Computed values

Calculations on Ca$_3$MgS$_2$O$_2$ (Cmmm) with MACE-MPA-0 (machine-learned potential) yield an isotropic shear modulus μ (Hill approximation) of 53.11 GPa, a Young's modulus (Voigt–Reuss–Hill average) of 129.4 GPa, an ω$_{max}$(Γ) of the simulation cell of 461.2 cm-1, a Hill-averaged Poisson ratio of 0.218, a longitudinal sound velocity v$_l$ (polycrystalline) of 7.336 km/s and an aggregate shear-wave velocity V$_S$ of 4.404 km/s. Calculations on Y$_6$As$_5$Bi (C2/m) with MACE-MPA-0 (machine-learned potential) yield an isotropic shear modulus μ (Hill approximation) of 45.50 GPa, a Young's modulus (Voigt–Reuss–Hill average) of 112.4 GPa, a Hill-averaged Poisson ratio of 0.235, a longitudinal sound velocity v$_l$ (polycrystalline) of 4.703 km/s, an aggregate shear-wave velocity V$_S$ of 2.766 km/s and a Debye temperature from elastic constants of 308.1 K. With HSE06, we obtain for ordered Sr$_{1.5}$Ca$_{0.5}$AuP (Cm) an isotropic shear modulus μ (Hill approximation) of 15.37 GPa, a Young's modulus (Voigt–Reuss–Hill average) of 39.58 GPa, a mixing enthalpy with respect to R3m Sr$_2$AuP and R3m Ca$_2$AuP of 5.811 meV atom⁻¹, a Hill-averaged Poisson ratio of 0.288, a longitudinal sound velocity v$_l$ (polycrystalline) of 3.197 km/s and an aggregate shear-wave velocity V$_S$ of 1.745 km/s. Calculations on VFe2Pt2 (C2/m) with SevenNet-l3i5 (machine-learned potential) (remark: doubtful: it relaxed to a cell whose proportions differ from the given one's by over 8%) yield an isotropic shear modulus μ (Hill approximation) of 49.14 GPa, a Young's modulus (Voigt–Reuss–Hill average) of 136.8 GPa, a Hill-averaged Poisson ratio of 0.393, a longitudinal sound velocity v$_l$ (polycrystalline) of 4.465 km/s, an aggregate shear-wave velocity V$_S$ of 1.878 km/s and a Debye temperature from elastic constants of 267.7 K. Calculations on TiIrRhAl (Imm2) with MACE-MPA-0 (machine-learned potential) yield an isotropic shear modulus μ (Hill approximation) of 94.54 GPa, a Young's modulus (Voigt–Reuss–Hill average) of 249.9 GPa, a C$_{11}$ of 332.8 GPa, a C$_{12}$ of 170.1 GPa, a C$_{13}$ of 195.7 GPa and a C$_{33}$ of 313.2 GPa. Calculations on In5Cl3I2 (C2/m) with PET-OMat-S (machine-learned potential) yield an isotropic shear modulus μ (Hill approximation) of 3.88 GPa, a Young's modulus (Voigt–Reuss–Hill average) of 10.60 GPa, a Hill-averaged Poisson ratio of 0.366, a longitudinal sound velocity v$_l$ (polycrystalline) of 2.122 km/s, an aggregate shear-wave velocity V$_S$ of 0.975 km/s and a Debye temperature from elastic constants of 97.28 K. With PET-OMAD-S (machine-learned potential), we obtain for Ca6HfSe5S3 (Fmm2) an isotropic shear modulus μ (Hill approximation) of 30.40 GPa, a Young's modulus (Voigt–Reuss–Hill average) of 75.24 GPa, an ω$_{max}$(Γ) of the simulation cell of 279.1 cm-1, a mixing enthalpy with respect to Fm$\bar{3}$m Ca$_6$HfS$_8$ and Fm$\bar{3}$m Ca$_6$HfSe$_8$ of 8.014 meV atom⁻¹, a Hill-averaged Poisson ratio of 0.237 and a longitudinal sound velocity v$_l$ (polycrystalline) of 4.702 km/s. With SevenNet-0 (machine-learned potential), we obtain for SrPd$_2$Ga$_3$ (P6/mmm) an isotropic shear modulus μ (Hill approximation) of 22.26 GPa, a Young's modulus (Voigt–Reuss–Hill average) of 60.84 GPa, a C$_{11}$ of 90.71 GPa, a C$_{12}$ of 51.93 GPa, a C$_{13}$ of 70.66 GPa and a C$_{33}$ of 155.9 GPa. Calculations on ordered ScGa$_{0.5}$Al$_{0.5}$O$_3$ (R$\bar{3}$) with SevenNet-0 (machine-learned potential) yield an isotropic shear modulus μ (Hill approximation) of 80.54 GPa, a Young's modulus (Voigt–Reuss–Hill average) of 207.0 GPa, a C$_{11}$ of 331.2 GPa, a C$_{12}$ of 157.1 GPa, a C$_{13}$ of 76.54 GPa and a C$_{33}$ of 220.6 GPa. Calculations on Co4Pt4Ni (I4/mmm) with PET-OMat-S (machine-learned potential) yield an isotropic shear modulus μ (Hill approximation) of 85.68 GPa, a Young's modulus (Voigt–Reuss–Hill average) of 221.2 GPa, a C$_{11}$ of 308.1 GPa, a C$_{12}$ of 92.46 GPa, a C$_{13}$ of 138.1 GPa and a C$_{33}$ of 237.3 GPa. Calculations on Na$_3$Ba$_3$AsSb$_2$ (P$\bar{6}$2m) with PET-OMat-S (machine-learned potential) yield an isotropic shear modulus μ (Hill approximation) of 17.24 GPa, a Young's modulus (Voigt–Reuss–Hill average) of 42.56 GPa, a C$_{11}$ of 45.59 GPa, a C$_{12}$ of 14.93 GPa, a C$_{13}$ of 17.21 GPa and a C$_{33}$ of 51.36 GPa. With EAM (force field), we obtain for Ti$_7$Fe$_6$ (R$\bar{3}$m) an isotropic shear modulus μ (Hill approximation) of 60.09 GPa, a Young's modulus (Voigt–Reuss–Hill average) of 158.8 GPa, a C$_{11}$ of 242.2 GPa, a C$_{12}$ of 107.7 GPa, a C$_{13}$ of 90.04 GPa and a C$_{33}$ of 276.5 GPa. Calculations on SrCaAuP (Cm) with r2SCAN yield an isotropic shear modulus μ (Hill approximation) of 12.69 GPa, a Young's modulus (Voigt–Reuss–Hill average) of 33.88 GPa, a mixing enthalpy with respect to R3m Sr$_2$AuP and R3m Ca$_2$AuP of 12.81 meV atom⁻¹, a Hill-averaged Poisson ratio of 0.336, a longitudinal sound velocity v$_l$ (polycrystalline) of 3.201 km/s and an aggregate shear-wave velocity V$_S$ of 1.592 km/s. With PET-MAD-S 1.6 (machine-learned potential), we obtain for Ti3TaRu4 (P4/mmm) an isotropic shear modulus μ (Hill approximation) of 91.96 GPa, a Young's modulus (Voigt–Reuss–Hill average) of 231.4 GPa, a C$_{11}$ of 312.8 GPa, a C$_{12}$ of 73.40 GPa, a C$_{13}$ of 89.10 GPa and a C$_{33}$ of 306.7 GPa. Calculations on CrCoNiPt (Pmmm) with HSE06 (remark: doubtful) yield an isotropic shear modulus μ (Hill approximation) of 48.73 GPa, a Young's modulus (Voigt–Reuss–Hill average) of 130.6 GPa, a Hill-averaged Poisson ratio of 0.340, a longitudinal sound velocity v$_l$ (polycrystalline) of 4.297 km/s, an aggregate shear-wave velocity V$_S$ of 2.117 km/s and a Debye temperature from elastic constants of 294.1 K. In the lab, FeNi (alloy, Fm-3m) shows a Debye temperature of 419 K (from elastic constants, from low-temperature single-crystal elastic constants). Calculations on tetrataenite (FeNi) with MACE-MPA-0 (machine-learned potential) yield an isotropic shear modulus μ (Hill approximation) of 86.87 GPa, a Young's modulus (Voigt–Reuss–Hill average) of 224.4 GPa, a Hill-averaged Poisson ratio of 0.292, a longitudinal sound velocity v$_l$ (polycrystalline) of 5.946 km/s, an aggregate shear-wave velocity V$_S$ of 3.225 km/s and a Debye temperature from elastic constants of 476.2 K. With r2SCAN, we obtain for CaYPS (R3m) an isotropic shear modulus μ (Hill approximation) of 50.15 GPa, a Young's modulus (Voigt–Reuss–Hill average) of 121.6 GPa, a C$_{11}$ of 138.7 GPa, a C$_{12}$ of 35.80 GPa, a C$_{13}$ of 40.57 GPa and a C$_{33}$ of 123.6 GPa. With PET-OMAD-S+D3(BJ) (machine-learned potential), we obtain for Al$_5$InPAs$_5$ (R3) an isotropic shear modulus μ (Hill approximation) of 33.82 GPa, a Young's modulus (Voigt–Reuss–Hill average) of 87.79 GPa, a C$_{11}$ of 121.2 GPa, a C$_{12}$ of 55.20 GPa, a C$_{13}$ of 38.87 GPa and a C$_{33}$ of 143.3 GPa. With PET-MAD-S 1.6+D3(BJ) (machine-learned potential), we obtain for CsHg$_2$TlTe$_2$Se$_2$ (C2) an isotropic shear modulus μ (Hill approximation) of 7.01 GPa, a Young's modulus (Voigt–Reuss–Hill average) of 18.03 GPa, an ω$_{max}$(Γ) of the simulation cell of 235.2 cm-1, a mixing enthalpy with respect to I222 CsHg$_2$TlTe$_4$ and I222 CsHg$_2$TlSe$_4$ of 7.424 meV atom⁻¹, a Hill-averaged Poisson ratio of 0.286 and a longitudinal sound velocity v$_l$ (polycrystalline) of 1.919 km/s. With SevenNet-0 (machine-learned potential), we obtain for V6Fe7 (R-3m) an isotropic shear modulus μ (Hill approximation) of 52.68 GPa, a Young's modulus (Voigt–Reuss–Hill average) of 144.8 GPa, a C$_{11}$ of 300.4 GPa, a C$_{12}$ of 160.2 GPa, a C$_{13}$ of 154.4 GPa and a C$_{33}$ of 214.2 GPa. Calculations on Ag$_2$SiO$_3$ (Pmmn) with SevenNet-0 (machine-learned potential) yield an isotropic shear modulus μ (Hill approximation) of 26.67 GPa, a Young's modulus (Voigt–Reuss–Hill average) of 72.92 GPa, an ω$_{max}$(Γ) of the simulation cell of 996.7 cm-1, a Hill-averaged Poisson ratio of 0.367, a longitudinal sound velocity v$_l$ (polycrystalline) of 4.571 km/s and an aggregate shear-wave velocity V$_S$ of 2.093 km/s. With PET-MAD-S 1.6 (machine-learned potential), we obtain for La8SiGe7 (Cm) an isotropic shear modulus μ (Hill approximation) of 22.67 GPa, a Young's modulus (Voigt–Reuss–Hill average) of 59.94 GPa, an ω$_{max}$(Γ) of the simulation cell of 215.6 cm-1, a mixing enthalpy with respect to Cmcm LaGe and Cmcm LaSi of 3.446 meV atom⁻¹, a Hill-averaged Poisson ratio of 0.322 and a longitudinal sound velocity v$_l$ (polycrystalline) of 3.665 km/s. With SevenNet-0 (machine-learned potential), we obtain for RhPt2Ge4 (C2/m) an isotropic shear modulus μ (Hill approximation) of 24.90 GPa, a Young's modulus (Voigt–Reuss–Hill average) of 69.62 GPa, a Hill-averaged Poisson ratio of 0.398, a longitudinal sound velocity v$_l$ (polycrystalline) of 3.669 km/s, an aggregate shear-wave velocity V$_S$ of 1.510 km/s and a Debye temperature from elastic constants of 197.8 K. Calculations on Pt3Al2 (P63/mmc) with MEAM (force field) yield an isotropic shear modulus μ (Hill approximation) of 64.10 GPa, a Young's modulus (Voigt–Reuss–Hill average) of 171.9 GPa, a C$_{11}$ of 281.2 GPa, a C$_{12}$ of 158.6 GPa, a C$_{13}$ of 120.4 GPa and a C$_{33}$ of 267.3 GPa.